{"formula": "Cl6CrPbRb", "sg": "P312", "xc": "HSE06", "calculated minimum vertical gap between the valence and conduction bands [eV]": 3.47, "calculated energy gap including spin-orbit interaction [eV]": 3.40}
{"formula": "Ag4PdPt4", "sg": "I4/mmm", "xc": "r2SCAN", "D(E_F) [per eV per atom]": 0.57}
{"formula": "CdCeNa2O4", "sg": "P2/m", "xc": "r2SCAN", "mean Na Bader volume [Å³]": 8.4, "mean Ce Bader volume [Å³]": 15.6, "mean Cd Bader volume [Å³]": 15.0, "mean O Bader volume [Å³]": 15.8}
{"formula": "NaO5PTc", "sg": "C2/c", "xc": "r2SCAN shifted to the HSE06 gap", "calculated absorption edge offset above E_g [eV]": 0.05, "photon energy at which the direct absorption coefficient reaches 10 μm⁻¹ [eV]": 3.24, "direct contribution to the absorption coefficient at 589 nm [per μm]": 0.00, "limiting efficiency of a 0.5-micrometre-thick solar cell based on the direct absorption spectrum [%]": 8.8}
{"formula": "Ca2GaGe4Rh3", "sg": "P-4m2", "xc": "r2SCAN", "Rh–Ge nearest-neighbor distance [Å]": 2.46, "Ga–Ge nearest-neighbor distance [Å]": 2.56, "Ca–Ge nearest-neighbor distance [Å]": 3.17}
{"formula": "NaCl-type HLi", "measured": "bulk modulus 32.35 GPa (from measured elastic constants)", "xc": "r2SCAN", "pressure derivative of the band gap [meV/GPa]": -17.4, "calculated volume deformation potential of the band gap a_V [eV]": 0.63, "calculated a_V (lowest direct gap) [eV]": 0.63, "bulk modulus [GPa]": 36.3}
{"formula": "Ca2Ga3Sn", "sg": "Cm", "xc": "r2SCAN", "stiffness coefficient c44 [GPa]": 33.2, "stiffness coefficient c55 [GPa]": 24.7, "stiffness coefficient c66 [GPa]": 30.9, "stiffness coefficient c15 [GPa]": -1.4, "stiffness coefficient c25 [GPa]": 8.1, "stiffness coefficient c35 [GPa]": -5.3}
{"formula": "In2SnZn2", "sg": "P4/mbm", "xc": "r2SCAN", "zinc 3d density of states at the Fermi energy per eV per zinc atom": 0.009, "indium 5s density of states at the Fermi energy per eV per indium atom": 0.14, "indium 5p density of states at the Fermi energy per eV per indium atom": 0.41, "tin 5s density of states at the Fermi energy per eV per tin atom": 0.092, "tin 5p density of states at the Fermi energy per eV per tin atom": 0.47}
{"formula": "Cl6HgNaY", "sg": "P-31c", "xc": "r2SCAN+rVV10", "average net Bader charge per Na atom [e]": 0.89, "average net Bader charge per Y atom [e]": 2.19, "average net Bader charge per Hg atom [e]": 0.97, "average net Bader charge per Cl atom [e]": -0.68}
{"formula": "Au2SbSe", "sg": "R-3m", "xc": "r2SCAN", "reflectance at 450 nm [%]": 64, "reflectance at 550 nm [%]": 68, "reflectance at 633 nm [%]": 68, "reflectance at 650 nm [%]": 69}
{"formula": "C2SiV3", "sg": "P63/mmc", "xc": "r2SCAN", "V–C nearest-neighbor distance [Å]": 2.01, "V–Si nearest-neighbor distance [Å]": 2.56}
{"formula": "Ge4Ho3Pd4", "sg": "Immm", "xc": "r2SCAN", "mean Ho Bader volume [Å³]": 15.9, "mean Pd Bader volume [Å³]": 19.2, "mean Ge Bader volume [Å³]": 19.4}